First-principles data

At the PBE+D3(BJ) level, rhombohedral PbSnSb$_2$ (R3m) shows a volume per atom of 40.1 Å3/atom. According to DFT-PBE, hexagonal ordered Sb$_{0.5}$As$_{1.5}$In (P$\bar{6}$m2) has a volume per atom of 24.6 Å3/atom. At the DFT-PBEsol level, trigonal TiNbAlC (P$\bar{3}$m1) shows a volume per atom of 14.0 Å3/atom. According to DFT-PBEsol, LaYTi2O6 (Fm-3m) has a volume per atom of 11.6 Å3/atom. At the PBE+D3(BJ) level, hexagonal ordered Mo$_{0.5}$W$_{0.5}$STe (P$\bar{6}$m2) shows a volume per atom of 20.4 Å3/atom. At the DFT-r2SCAN level, rock-salt LiBr (Fm-3m) (at 3 GPa) shows a volume per atom of 18.7 Å3/atom. In the lab, LiBr (Fm-3m) at ambient pressure shows a volume of 20.81 Å³/atom (diffraction). At the SevenNet-0 (machine-learned potential) level, orthorhombic Ba$_2$FeNbO$_6$ (Amm2) shows a volume per atom of 14.1 Å3/atom. According to DFT-r2SCAN, cubic AgCl (Pm$\bar{3}$m) has a volume per atom of 19.5 Å3/atom. When AgCl (Fm-3m) is measured, the volume is 21.33 Å³/atom (diffraction). At the DFT-PBEsol level, cubic SrZrO$_3$ (Pm$\bar{3}$m) shows a volume per atom of 14.0 Å3/atom. Experiment gives SrZrO3 (Pnma) a volume of 13.79 Å³/atom (diffraction). At the DFT-PBEsol level, monoclinic B$_6$N$_5$As (Cm) shows a volume per atom of 7.0 Å3/atom. At the DFT-PBE level, rhombohedral Cs$_2$GeCl$_3$I$_3$ (R3m) (+1.5% axial strain in the [0001] direction) shows a volume per atom of 41.6 Å3/atom. According to DFT-PBEsol, trigonal MoSiC$_2$ (P3m1) has a volume per atom of 11.4 Å3/atom.